Calculated properties

Q: What does LDA give for BaCoNiP2 in #119?
A: The density of states within about 0.2 eV of the Fermi level is 0.892 states/eV per atom and the largest spin moment on one atom is 0.000 μB.

Task: estimate the r2SCAN result for TaMn4Rh in #216 (remark: doubtful: the average over energy may be far from the value at the Fermi level itself, and can even change the other way).
Answer: density of states within about 0.2 eV of the Fermi level 0.855 states/eV per atom

Task: estimate the HSE06 result for CsCl-type ZrZn (remark: doubtful).
Answer: computed band gap 0.34 eV

Task: estimate the r2SCAN result for K3RbGe2As4 in Cm (+2% uniaxial strain along [100]).
Answer: longest distance from Rb to its first shell of neighbours 3.638 Å and mean transverse strain -0.456 %

Task: estimate the r2SCAN+D3(BJ) result for Ca3GaN in Pm-3m.
Answer: density of states within about 0.2 eV of the Fermi level 0.647 states/eV per atom

Q: What does SevenNet-0 (machine-learned potential) give for Y4SeO3F4 in #107?
A: The volume is 14.0 Å³/atom.

Task: estimate the MACE-MPA-0 (machine-learned potential) result for NaYRuH6 in F-43m.
Answer: shear modulus (Hill average) 51.19 GPa, Young's modulus (Hill average) 126.9 GPa, elastic constant C11 145.8 GPa, elastic constant C12 49.09 GPa, elastic constant C44 53.15 GPa and Poisson's ratio (Hill average) 0.240

Task: estimate the PBEsol result for ZnLaCoAl2 in P4/mmm.
Answer: formation energy -0.39 eV/atom

Q: What does PET-OMat-S (machine-learned potential) give for Nb2Pt3 in I4/mmm (remark: without LO-TO splitting)?
A: The highest zone-center phonon frequency is 212 cm-1.

Task: estimate the revTPSS result for SnGe4 in #160 (-0.8% [0001] uniaxial strain).
Answer: density of states within about 0.2 eV of the Fermi level 0.043 states/eV per atom

Q: What does PBEsol give for Cd4S2SeTe in #38 (remark: doubtful: the gap is so narrow that the bands may be inverted)?
A: The hole mass (harmonic mean over directions) is 0.160 m_e.

Q: What does PBEsol give for Cu2GeS3 in #44?
A: The formation energy is -0.37 eV/atom.
In the lab, Cu2GeS3 (Cc) shows a formation enthalpy of -213.7 kJ/mol (298 K, EMF with Cu4RbCl3I2 solid electrolyte).